formula, space group, theory, result, expt.
Rb3YBr6, R3, r2SCAN0, net magnetic moment μ 0.00 μ_B/atom, -
CaRhSn2, Cmcm, GGA-PBE, formation energy from the elements -0.65 eV/atom, -
Li3PtBi, R3m, r²SCAN, formation energy from the elements -0.52 eV/atom, -
ZnMnF5, C2/c, r2SCAN+U+rVV10, cell volume per atom 12.6 Å^3/atom, -
LaNi4Ga, Cmmm, r2SCAN+rVV10, formation energy from the elements -0.41 eV/atom, -
Ca3MnSbF5, P4/nmm, r2SCAN+U, cell volume per atom 16.2 Å^3/atom, -
NaMnF3, P1, r²SCAN, cell volume per atom 13.1 Å^3/atom, NaMnF3 (Pnma): volume 12.76 Å³/atom (diffraction)
LaAu2Sn2, P4/nmm, r²SCAN, shear modulus G 16.1 GPa; Young's modulus E 46 GPa, -
La2SnSe4, I-42d, r2SCAN with spin-orbit coupling, r2SCAN spin splitting at the valence band maximum 17 meV; CB-edge spin splitting Δ_c from r2SCAN 3 meV; valley splitting Δ_v of the valence band edge at the r²SCAN level 0.000 meV, -
TlCu2NbS4, Ama2, r2SCAN+rVV10, net magnetic moment μ 0.00 μ_B/atom, -
CoNi2, Pnma, r²SCAN, cell volume per atom 10.6 Å^3/atom, -
RbRhIrF6, Pmmm, r²SCAN, formation energy from the elements -1.75 eV/atom, -